{"compound": "austenite (Fe)", "lab value": "C12 = 122 GPa (fcc, 1428 K), C44 = 77 GPa (γ (fcc), single crystal, 1428 K, adiabatic, approximate), ordered moment = 0.7 μB (γ, for Fe, neutron diffraction); Fe (Im-3m): longitudinal speed of sound = 5950 m/s (298 K, electrolytic iron), transverse speed of sound = 3240 m/s (293 K); Fe (α, Im-3m): Poisson's ratio = 0.28 (293 K)", "method": "GGA-PBE", "remark": "not the ground state", "stiffness matrix element C12 [GPa]": 147.8, "stiffness matrix element C44 [GPa]": 181.3, "maximum atom-resolved spin moment [Bohr magnetons]": 1.043, "ν_H": 0.229, "v_L (polycrystal) [km/s]": 6.702, "v_t (polycrystal) [km/s]": 3.973}
{"compound": "Ni", "lab value": "C12 = 153 GPa (fcc), C44 = 118.5 GPa (single crystal, 298 K, demagnetised), ordered moment = 0.6 μB (for Ni, reduced to saturation at 0 K)", "method": "GGA-PBEsol", "stiffness matrix element C12 [GPa]": 185.7, "stiffness matrix element C44 [GPa]": 153.0, "maximum atom-resolved spin moment [Bohr magnetons]": 0.708}
{"compound": "face-centered cubic Co", "lab value": "C12 = 160 GPa (298 K), C44 = 92 GPa (298 K); Co (cubic close-packed (fcc), nanocrystalline, Fm-3m): ordered moment = 1.8 μB (film, 21.6 nm, for Co, 300 K, SQUID magnetometry)", "method": "DFT-LDA", "stiffness matrix element C12 [GPa]": 232.2, "stiffness matrix element C44 [GPa]": 188.8, "maximum atom-resolved spin moment [Bohr magnetons]": 1.488}